Calculated properties

[DFT (PBE)] B2 VFe: a = 2.879 Å, ρ = 7.432 g/cm^3, average nearest-neighbor distance = 2.493 Å, separation of the closest pair of atoms = 2.493 Å [lab value: a = 2.91 Å (295 K, experimental value quoted from the Pearson database)]
[DFT (PBEsol)] tetragonal zirconium dioxide, neutral Zr self-interstitial (Zr_i), O-rich environment, 48 atoms per supercell: formation energy E_f = 13.1 eV